DFT results

formula, symmetry, system, functional, remark, result, experiment
B5AlN4P2, "R3, #146", -, TASK, -, calculated band gap 3.0 eV, -
CaTlO6I, "P312, #149", lattice fixed to that of BaTlO6I, r²SCAN-L, -, calculated band gap 1.4 eV, -
LaMnO3, "C2/m, #12", -, HSE06 hybrid DFT, not the ground state, calculated smallest direct gap 2.842 eV; largest spin moment on one atom 3.406 μB, LaMnO3 (Pnma): ordered moment = 3.87 μB (for Mn)
SrCaFeGeO6, "F-43m, #216", -, LDA (VWN), -, density of states within about 0.2 eV of the Fermi level 0.353 states/eV per atom; spin polarisation near the Fermi level -46.40 %; largest spin moment on one atom 2.772 μB, -
CeIrAl4Ga2, "P4/mmm, #123", -, LAK, -, density of states within about 0.2 eV of the Fermi level 0.669 states/eV per atom, -
Si2Te5, "C2/m, #12", -, GGA-PBEsol, doubtful: it relaxed to a cell whose proportions differ from the given one's by over 8%, formation energy 0.1 eV per atom, -
HfTi7B4N4, Cm, -, r2SCAN meta-GGA, -, mean distance from the Ti site to its first shell of neighbours 2.178 Å, -
CdHg2Zn2Te5, "R3m, #160", -, AM05, doubtful: the gap is so narrow that the bands may be crossed or inverted, calculated smallest direct gap 0.121 eV, -